Comparing methods with experiment: formation energy

### alpha-NaOH
| source | value | notes |
|---|---|---|
| r²SCAN | -1.432 eV/atom | calculated |
| rev-vdW-DF2 | -1.387 eV/atom | calculated |
| PBE0 | -1.362 eV/atom | calculated |
| expt. | -425 kJ/mol, or -1.47 eV/atom | formation enthalpy, rhombic, 298 K |
| expt. | -425.61 kJ/mol, or -1.4704 eV/atom | formation enthalpy, 298.15 K |

### alpha-InCl
| source | value | notes |
|---|---|---|
| GGA-PBE | -0.868 eV/atom | calculated |
| GGA-PBEsol | -0.822 eV/atom | calculated |
| PBE0 | -0.889 eV/atom | calculated |
| expt. | -186 kJ/mol, or -0.964 eV/atom | formation enthalpy, cubic |

### fluorite-type CoSi2 (Fm-3m)
| source | value | notes |
|---|---|---|
| GGA-PBE | -0.466 eV/atom | calculated |
| HSE | -0.324 eV/atom | calculated |
| r²SCAN | -0.401 eV/atom | calculated |
| expt. | -99 kJ/mol, or -0.342 eV/atom | formation enthalpy, 298 K |
| expt. | -24.6 kcal/mol, or -0.356 eV/atom | formation enthalpy, 298 K |
| expt. | -103 kJ/mol, or -0.357 eV/atom | formation enthalpy |

### PbB4O7 (Pmn21)
| source | value | notes |
|---|---|---|
| GGA-PBE | -2.223 eV/atom | calculated |
| PBE0 | -2.331 eV/atom | calculated |
| GGA-PBEsol | -2.336 eV/atom | calculated |
| expt. | -2858 kJ/mol, or -2.468 eV/atom | formation enthalpy, 298 K |
| expt. | -683 kcal/mol, or -2.47 eV/atom | formation enthalpy, polycrystal, 298 K, solution calorimetry |

### monoclinic As2Se3 (P21/c)
| source | value | notes |
|---|---|---|
| r²SCAN | -0.141 eV/atom | calculated |
| PBE+D3(BJ) | -0.09 eV/atom | calculated |
| the RPA on formation and cohesion (on r2SCAN's orbitals) | -0.15 eV/atom | calculated |
| expt. | -85.9 kJ/mol, or -0.178 eV per atom | formation enthalpy, at 298 K, by fluorine combustion calorimetry |
| expt. | -102.5 kJ/mol, or -0.2125 eV/atom | formation enthalpy, monoclinic, 298.15 K |
| expt. | -86.11 kJ/mol, or -0.1785 eV/atom | formation enthalpy, powder, 298.15 K, fluorine combustion calorimetry |

### cubic YbF2
| source | value | notes |
|---|---|---|
| GGA-PBE | -3.651 eV/atom | calculated |
| r²SCAN | -4.026 eV/atom | calculated |
| r2SCAN+rVV10 | -4.074 eV/atom | calculated |
| expt. | -1184 kJ/mol, or -4.09 eV/atom | formation enthalpy, 298 K |

### DyAs (Fm-3m)
| source | value | notes |
|---|---|---|
| r²SCAN | -1.823 eV/atom | calculated |
| GGA-PBE | -1.542 eV/atom | calculated |
| HSE | -1.757 eV/atom | calculated |
| expt. | -78.1 kcal/mol, or -1.69 eV/atom | formation enthalpy, NaCl structure |

### trigonal B2O3
| source | value | notes |
|---|---|---|
| GGA-PBE | -2.367 eV/atom | calculated |
| expt. | -1272.8 kJ/mol, or -2.6383 eV/atom | formation enthalpy, α (hexagonal), single crystal |
| expt. | -1273.5 kJ/mol, or -2.6398 eV/atom | formation enthalpy, hexagonal, 298 K |

### γ-S3O9
| source | value | notes |
|---|---|---|
| r2SCAN+rVV10 | -1.155 eV/atom | calculated |
| expt. | -106 kcal/mol for SO3, or -1.15 eV/atom | formation enthalpy, γ |
| expt. | -109.34 kcal/mol for SO3, or -1.1854 eV/atom | formation enthalpy, γ, 298 K |
| expt. | -447.4 kJ/mol for SO3, or -1.159 eV/atom | formation enthalpy, γ, single crystal, 298 K |

### C40 TaSi2 (P6422)
| source | value | notes |
|---|---|---|
| GGA-PBEsol | -0.581 eV/atom | calculated |
| GGA-PBE | -0.477 eV/atom | calculated |
| LDA | -0.569 eV/atom | calculated |
| expt. | -27.9 kcal/mol, or -0.403 eV/atom | formation enthalpy, 298 K |
| expt. | -28.5 kcal/mol, or -0.412 eV/atom | formation enthalpy, hexagonal, 298 K |
| expt. | -119.3 kJ/mol, or -0.4122 eV/atom | formation enthalpy, 298 K |
| expt. | -119.2 kJ/mol, or -0.4118 eV/atom | formation enthalpy, 298 K |

### chalcopyrite CuGaSe2 (I-42d)
| source | value | notes |
|---|---|---|
| r²SCAN | -0.575 eV/atom | calculated |
| PBE0 | -0.646 eV/atom | calculated |
| LDA | -0.459 eV/atom | calculated |
| expt. | -316.6 kJ/mol, or -0.8203 eV/atom | formation enthalpy |

### EuF2 (Fm-3m)
| source | value | notes |
|---|---|---|
| r²SCAN | -4.09 eV/atom | calculated |
| PBE0 | -3.988 eV/atom | calculated |
| HSE | -3.972 eV/atom | calculated |
| expt. | -1188 kJ/mol, or -4.105 eV/atom | formation enthalpy, 298 K, Knudsen effusion with gas dissociation energy |
| expt. | -1188 kJ/mol, or -4.104 eV/atom | formation enthalpy |

### FeB-type ThSi
| source | value | notes |
|---|---|---|
| HSE | -0.831 eV/atom | calculated |
| r²SCAN | -0.718 eV/atom | calculated |
| PBE0 | -0.839 eV/atom | calculated |
| expt. | -126 kJ/mol, or -0.653 eV/atom | formation enthalpy, 298 K |
| expt. | -128 kJ/mol, or -0.6633 eV/atom | formation enthalpy, orthorhombic, 298 K |

### NdPO4 (P21/c)
| source | value | notes |
|---|---|---|
| HSE | -3.136 eV/atom | calculated |
| GGA-PBEsol | -3.061 eV/atom | calculated |
| PBE0 | -3.155 eV/atom | calculated |
| expt. | -1965 kJ/mol, or -3.394 eV/atom | formation enthalpy, monazite, powder, 298.15 K, high temperature drop solution calorimetry |

### Ca3Cr2Si3O12 (Ia-3d)
| source | value | notes |
|---|---|---|
| PBE0 | -2.972 eV/atom | calculated |
| r²SCAN | -3.093 eV/atom | calculated |
| LDA | -3.098 eV/atom | calculated |
| expt. | -6034.6 kJ/mol, or -3.1272 eV/atom | formation enthalpy, uvarovite, 298 K |

### SnS2 (P-3m1)
| source | value | notes |
|---|---|---|
| HSE | -0.435 eV/atom | calculated |
| GGA-PBE | -0.385 eV/atom | calculated |
| expt. | -167 kJ/mol, or -0.577 eV/atom | formation enthalpy, 298 K |
| expt. | -148 kJ/mol, or -0.511 eV/atom | formation enthalpy, CdI2 type |
| expt. | -153.6 kJ/mol, or -0.53049 eV/atom | formation enthalpy, berndtite, 298 K |